Computed values

Compound  Symmetry  Case  Method  Remark  Result  measured
La2Au4Al3Si  P-4m2  -  DFT-r2SCAN  -  cell length a 4.439 Å; c 10.38 Å  -
Si2GeSn  I212121, No. 24  Ga_{Si} (next to 2 Ge and 2 Si), on 1 of 16 sublattice sites  DFT (LDA)  doubtful: it includes the strain energy of another functional's geometry  ΔE_sub 0.1 eV  -
SrSiAs2  I-42d  -  PET-OMAD-S (machine-learned potential)  -  G_VRH 13.34 GPa; Young's modulus (Voigt–Reuss–Hill average) 36.44 GPa; elastic constant C11 110.4 GPa; elastic constant C12 45.84 GPa; elastic constant C13 30.55 GPa; elastic constant C33 39.55 GPa  -
C15 TiCo2  Fd-3m  Al substituting for Co, 1 in 16  optB86b-vdW  doubtful: it includes the strain energy of another functional's geometry  ΔE_sub -0.4 eV  -
Nb3Ta5C2N2  P3m1, No. 156  Va_{Nb}[0] (site 2 of 3), 48-site supercell, all Δμ = 0 relative to the elemental phases  DFT-HSE06  doubtful: it includes the strain energy of another functional's geometry  ΔE_f 3.5 eV  -
NiCo2Mo(100) slab  I-4m2, No. 119  3.5 Å thick film  DFT-r2SCAN  -  magnetic moment 0.9 μB/atom  -
γ-indium monoselenide  R3m, No. 160  Ir_{Se} (site 1 of 2), 12.5% Ir doping  HSE06+D3(BJ)  -  calculated largest spacing between adjacent energy levels near the Fermi level 0.343 eV; calculated highest occupied to lowest unoccupied eigenvalue gap 0.000 eV  undoped InSe (layered bulk crystal, polytype not specified, R3m): band gap 1.35 eV (optical transmission)
Cu2AgAsS4  Pmn21, No. 31  -  DFT-HSE06  doubtful: two programs disagree under PBEsol  optical transition energy (median) 5.839 eV  -
LiNa3Fr2P2  Pm, No. 6  -  PET-MAD-S 1.6 (machine-learned potential)  -  V/N 31 Å^3/atom  -
Al2Ag5CuNi2  Pm, No. 6  -  EAM (force field)  -  V/N 15 Å^3/atom  -
AuLaS2  R-3m, No. 166  -  N12-SX  -  calculated energy band gap 3.2 eV  -
Pt2GaSi  P21/m  -  PET-MAD-S 1.6 (machine-learned potential)  -  G_VRH 60.41 GPa; Young's modulus (Voigt–Reuss–Hill average) 159.2 GPa; Poisson's ratio (Voigt–Reuss–Hill average) 0.318; polycrystalline longitudinal sound velocity 4.177 km/s; polycrystalline shear wave velocity 2.159 km/s; Θ_D (elastic) 287.8 K  -
MgMn2P2O8F2  P-1  -  DFT-r2SCAN  -  max. atomic spin moment m_s 3.482 μB  -
AlInAg6(11-20) slab  R-3, No. 148  3.8 Å thick film  r2SCAN+SOC  -  density of states N(E) averaged over approximately E_F ± 0.2 eV 0.406 states/eV per atom  -
Zn3Zr4Hf  P4/mmm, No. 123  vanadium at the Zr position (next to 4 Hf, 4 Zn and 4 Zr), on 1 of 16 sublattice sites  DFT-r2SCAN  doubtful  ΔE_sub 0.6 eV  -
TaMoSi  P-62m  -  r2SCAN+SOC  -  density of states N(E) averaged over approximately E_F ± 0.4 eV 0.354 states/eV per atom  -